First-principles data

Y2CoNiB2N2 (P-4m2) / vdW-DF-cx / electronic DOS in a window of about ±0.2 eV centered on the Fermi energy: 0.352 states/eV per atom
Ni$_2$Al$_3$ (Immm) / HSE (remark: doubtful: it relaxed to a cell whose proportions differ from the given one's by over 8%) / enthalpy of formation: -0.40 eV/atom [experiment: Ni2Al3 (δ, P-3m1): formation enthalpy = -282.6 kJ/mol]
Al2O3 (P63/mmc), at 8 GPa / GGA-PBEsol (remark: without LO-TO splitting) / ω$_{max}$(Γ): 883 1/cm [experiment: Al2O3 (corundum, R-3c) at ambient pressure: highest zone-centre phonon = 751 cm⁻¹ (ceramic, Raman backscattering)]
hcp Mg (P63/mmc), -2.4% uniaxial strain along [11-20] / GGA-PBEsol / electrical resistivity at 300 K: 3.7 μΩ·cm [experiment: unstrained Mg (P63/mmc): resistivity = 4.5 μΩ cm (298 K, 99.8% Mg)]
SnIrSc (F$\bar{4}$3m) / MS2 / atomic volume: 21.0 Å³ per atom
Sn3TeSe5 (R3), -0.75% biaxial strain in the (0001) plane / LDA / ΔE vs. the undeformed cell: 0.973 meV/atom / average in-plane stress (tensile positive): -0.799 GPa
ordered FrCs$_{0.5}$Rb$_{0.5}$PtH$_2$ (Amm2) / r²SCAN / enthalpy of formation: -0.35 eV/atom
marcasite-type FeSe$_2$ (Pnnm), +2% biaxial strain in the (010) plane / PET-OMAD-S (machine-learned potential) / atomic volume: 16.4 Å³ per atom [experiment: unstrained FeSe2 (Pnnm): volume = 16.52 Å³/atom (198 K, diffraction)]